Calculated properties

PBE run on double perovskite La2LiSbO6 finished: mean atomic volume = 13.3 A^3/atom [experiment: volume = 12.81 Å³/atom (diffraction)]
r2SCAN+rVV10 run on ordered Ac2Te2.5S0.5 (space group No. 11) finished: mean atomic volume = 35.7 A^3/atom
r²SCAN run on Sn2RhEu (space group No. 63) finished: mean atomic volume = 23.2 A^3/atom
r2SCAN+rVV10 run on MoBrF2 (space group No. 12) finished: largest site-resolved magnetic moment = 1.31 Bohr magnetons, μ_0M = 0.00 T, energy of the lowest non-ferromagnetic order relative to the ferromagnetic state = -208 meV per magnetic atom
vdW-DF-cx run on Bi3CaBa2K3 (space group No. 44) finished: density ρ = 4.36 g/cc, energy relative to competing phases = 120 meV atom⁻¹
PBEsol+DMFT at 600 K, paramagnetic run on FeSr2O4 (space group No. 64), double counting: following, kelvin: 600 finished: PM-phase electronic gap within DMFT = 0.0 eV, largest dynamically screened local magnetic moment along a single axis in the paramagnetic phase (DMFT) = 3.8 Bohr magnetons, highest DMFT-calculated instantaneous local moment along the quantization axis = 3.93 Bohr magnetons
optB86b-vdW run on SnGe2As3 (space group Cm) finished: density ρ = 5.36 g/cc, density of states at the Fermi level = 0.01 per eV per atom
a learned potential, on a structure that the potential relaxed and DFT didn't run on CaBe2B2O6 (space group P1) finished: equilibrium volume V_0 from ML force field relaxation only (no DFT relaxation) = 8.39 A^3/atom, formation energy from a machine-learning potential on its own relaxed structure without DFT relaxation = -3.008 eV atom⁻¹, MLIP energy above competing phases (MLIP-relaxed structure, no DFT relaxation) = 90 meV atom⁻¹
r2SCAN+rVV10 run on Cs2CaYBr6 (space group P-6m2) finished: density ρ = 4.10 g/cc, energy relative to competing phases = 43 meV atom⁻¹, energy of cohesion = 3.80 eV atom⁻¹
r2SCAN+rVV10 run on Pt5PdUTh (space group No. 123) (remark: the magnetic order is undecided) finished: magnetization M = 0.29 μB per atom
r²SCAN run on HfNaI5 (space group No. 12) finished: mean atomic volume = 42.2 A^3/atom
HSE06 run on Pd2I5Br (space group Cc) finished: calculated smallest direct gap = 0.62 eV
r²SCAN run on Be2RbF5 (space group No. 150) finished: mean atomic volume = 14.4 A^3/atom [experiment: Be2RbF5 (P1): volume = 14.31 Å³/atom (diffraction)]
HSE06+D3 run on monoclinic KClO3 (space group No. 11) finished: calculated smallest direct gap = 7.30 eV, density ρ = 2.43 g/cc, energy relative to competing phases = 126 meV atom⁻¹ [experiment: band gap = 8.0 eV (reflection and photoemission yield spectra), density = 2.32 g/cm³ (monoclinic, specific gravity)]
r²SCAN run on Eu2Hf2O5S2 (space group I4/mmm) finished: ΔE_f = -3.14 eV atom⁻¹
HSE06 run on Pb2CsBrF4 (space group No. 164) finished: calculated band-gap energy = 4.30 eV